Compound	Symmetry	System	Method	Remark	Volume [Å³ per atom]	measured
tetragonal MgGeBi$_{2}$	P4/mmm, #123	-	MS-B86bl	-	26	-
BaLuTe2H	P4/mmm	-	r2SCAN	-	30	-
trigonal NiTi	P-3, #147	uniaxial [0001] strain of +0.5%	HSE06	doubtful: the cell may not be fully relaxed	13	unstrained NiTi (P-3): volume = 13.66 Å³/atom (diffraction)
monoclinic Cd$_{4}$Zn$_{2}$S$_{3}$Te$_{3}$	Cm, #8	+1% (001) biaxial strain	HSE06	-	28	-